Calculated properties

2H-AlP, external pressure of 1.5 GPa; DFT-PBEsol (remark: without LO-TO splitting); top zone-centre optical mode 443 cm-1
InRu2Y3 (space group P4/mmm); GAM; enthalpy of formation -0.3 eV atom⁻¹
CdHgTe4Zn2 (space group Cm), +2% strain applied along the [100] axis; TASK; computed lowest direct bandgap 1.247 eV
ordered Sr0.5Ba0.5O2 (space group C2), with the lattice vectors of SrCaO4; DFT-r2SCAN; static dielectric constant κ 11
CaTlSCl (space group R3m); rVV10; enthalpy of formation -1.7 eV atom⁻¹
Ba3O9SrTa2 (space group P-3m1), (0001) in-plane biaxial strain of +1%; DFT-r2SCAN; energy difference ΔE with respect to the unstrained lattice 1.883 meV/atom; mean biaxial stress (tension positive) 1.942 GPa
AgI6NaSn2 (space group R3); SCAN+rVV10 (remark: doubtful: it includes the strain energy of another functional's geometry); enthalpy of formation -0.8 eV atom⁻¹
NiAs-type BaO (space group P63/mmc); DD-PBE0; computed band gap 4.3 eV; vs experimental value: BaO (NaCl structure, Fm-3m): band gap = 3.98 eV (2 K, direct, at X)
LiF (space group Fm-3m), +0.8% biaxial strain in the (110) plane; DFT-PBEsol; V/N 8 Å3/atom; vs experimental value: unstrained LiF (Fm-3m): volume = 8.17 Å³/atom (diffraction)
CdMg2O4Zn (space group R-3m); PET-OMat-S (machine-learned potential); C44 61.85 GPa; Poisson's ratio νH in the Hill approximation 0.291; speed of sound (longitudinal, polycrystalline) 6.561 km/s; polycrystalline shear wave velocity 3.562 km/s; elastic Debye temperature θD 536.0 K
Mg3N2 (space group P63/mmc), (0001) in-plane biaxial strain of +2%; optB88-vdW; computed band gap 1.2 eV; vs experimental value: unstrained Mg3N2 (anti-bixbyite, Ia-3): band gap = 2.8 eV
AgAlSiSe4 (space group I-4); DFT-PBEsol; CBM effective mass 0.20 mₑ
In2GaAlP4 (space group Pm), -3% uniaxial strain along [010]; DFT-PBEsol; lowest ω_opt(Γ) (< 0 if imaginary) 48.60 cm-1
Al2As5GaIn2 (space group I-4m2); DFT-PBEsol; V/N 25 Å3/atom
AsLiSr (space group P63/mmc); DFT-PBEsol; bulk modulus K 43 GPa
ordered In0.5Ga0.5P (space group P-4m2), superlattice period 2 + 2; optB88-vdW; computed band gap 1.0 eV; vs experimental value: In0.5Ga0.5P (alloy, F-43m): band gap = 1.98 eV
AuBr2Cs2IRb2 (space group Cmmm); rMS-RPBEl; enthalpy of formation -1.4 eV atom⁻¹
Cd2Te3Zn (space group Cmc21); bond-order (force field); G_Hill 19.33 GPa; VRH Young's modulus 50.30 GPa; highest phonon frequency at q = 0 for the cell used in the calculation 232.7 cm-1; ΔE_mix vs. P63mc ZnTe and P63mc CdTe 4.999 meV/atom; Poisson's ratio νH in the Hill approximation 0.301; speed of sound (longitudinal, polycrystalline) 3.396 km/s
Ba2O6TlV (space group Fm-3m); SCAN+rVV10; enthalpy of formation -2.5 eV atom⁻¹
Ba2Sc2P2O (space group I4/mmm); HISS; computed band gap 0.0 eV
InNi2PdSb (space group P3m1), external pressure of 5 GPa; DFT-r2SCAN; computed band gap 0.0 eV
Li2Pb (space group Cmcm); DFT-r2SCAN; density 6.005 g/cc; average nearest-neighbor distance 2.946 Å; cell length a 3.129 Å; unit-cell edge length b 16.03 Å; unit-cell parameter c 4.875 Å; average Li-site bond length (first coordination sphere) 3.163 Å
ClGaS (space group R3m); r²SCAN+D3(BJ); V/N 23 Å3/atom
MoS2Se2Ti (space group P-6m2); DFT (LDA) (remark: without LO-TO splitting); top zone-centre optical mode 397 cm-1